Calculated properties

| crystal | space group | system | experiment | functional | remark | result |
|---|---|---|---|---|---|---|
| bismuth oxyselenide | I4/mmm, No. 139 | +0.75% shear, axes [001] and [100] | unstrained Bi2O2Se (I4/mmm): hole mass 0.3 m_e (single crystal, transverse, ARPES) | HSE06 | doubtful | directional harmonic mean hole mass ⟨1/mh*⟩⁻¹ 0.457 mₑ |
| AlP₂N₃ | P3̄m1, No. 164 | - | - | r2SCAN+rVV10 | - | N(E) within ~0.4 eV of EF 0.172 states/eV per atom |
| Al2SiO5 | Pnnm | at 8 GPa | Al2SiO5 (andalusite, Pnnm) at ambient pressure: band gap 9.2 eV (300 K, normal-incidence specular reflectance) | evGW@r2SCAN | - | calculated E_gap 8.67 eV |
| K₂InBiCl₆ | R3, No. 146 | - | - | r2SCAN | - | calculated minimum vertical band gap 2.683 eV |
| ZrSnPtSe6 | P3m1 | +2% biaxial strain in the (0001) plane | - | r2SCAN+D3(BJ) | - | cell volume per atom 24.8 Å3/atom |
| NaLaHf₂O₆ | P4/mmm, No. 123 | - | - | revTPSS | doubtful: it includes the strain energy of another functional's geometry | E_form -3.27 eV per atom |
| monoclinic yttrium sesquioxide | C2/m, No. 12 | at a pressure of 10 GPa | - | GLLB-SC | - | conduction-band effective mass 1.20 mₑ |
| FePt₄AgGa₂ | P4/mmm, No. 123 | - | - | SCAN+rVV10 | not the ground state | magnetic moment per atom 0.47 μB/atom |
| rock salt burnt lime | Fm3̄m, No. 225 | +2.4% uniaxial deformation along [110], cell otherwise fixed | - | PBEsol | - | strain-induced change in total energy 5.062 meV per atom; stress along the uniaxial loading direction (positive for tension) 4.956 GPa |
| GaB₃N₂P₂ | - | ultrathin sheet, +1% in-plane uniaxial strain perpendicular to the shortest lattice vector | - | HSEsol | doubtful | IP 5.79 eV |
| CdGeZn₂O₄ | P2/m, No. 10 | - | - | HSE06 | - | calculated minimum vertical band gap 2.567 eV; median photon energy of the optical transitions 6.269 eV |
| SiSeS | P-4m2 | on the lattice of GeSeS | - | HSE06+D3(BJ) | - | calculated minimum vertical band gap 1.610 eV |
| GePbC₂ | P3m1, No. 156 | - | - | TPSS | - | N(E) within ~0.4 eV of EF 0.122 states/eV per atom |
| CaHgGe | P63/mmc | - | - | PBEsol | - | E_form -0.51 eV per atom |
| Sn₂STe | P4/mmm, No. 123 | - | - | r2SCAN | - | E_form -0.24 eV per atom |
| CoPd2 | C2/m | no spin | - | PBEsol | - | calculated E_gap 0.00 eV |
| SOCl2 | P21/c | at 4 GPa | - | rev-vdW-DF2 | doubtful | conduction-band effective mass 1.35 mₑ |
| In₃Se₂S | P3m1, No. 156 | - | - | HSE06+D3(BJ) | - | conduction-band effective mass 0.14 mₑ |
| Hf4Ni4BiSb3 | Fmm2 | - | - | HSE06+D3(BJ) | - | calculated E_gap 0.00 eV |
| Cs₂N₂F | C2/m, No. 12 | - | - | LDA | doubtful: it includes the strain energy of another functional's geometry | E_form -1.33 eV per atom |
| Pb₃STe₂ | Immm, No. 71 | under biaxial strain of +1.5% in the (010) plane | - | HSE06 | - | calculated minimum vertical band gap 0.969 eV; directional harmonic mean hole mass ⟨1/mh*⟩⁻¹ 0.142 mₑ; strain-induced change in total energy 5.294 meV per atom; mean in-plane stress (negative in compression) 1.738 GPa |
| Ba2Pt2Au2BiAsSn2 | Pm | - | - | r2SCAN | - | average nearest-neighbor distance at the 4-coordinate Sn site 2.714 Å |
| TaVO₄ | Pmn2₁, No. 31 | lattice parameters set to TaNbO₄ values | - | r2SCAN | - | average nearest-neighbor distance 1.918 Å; average nearest-neighbor distance at the 6-coordinate V site 2.065 Å |
| La₂Au₃AlSn₄ | P4̄m2, No. 115 | - | - | mTASK | - | N(E) within ~0.2 eV of EF 0.218 states/eV per atom |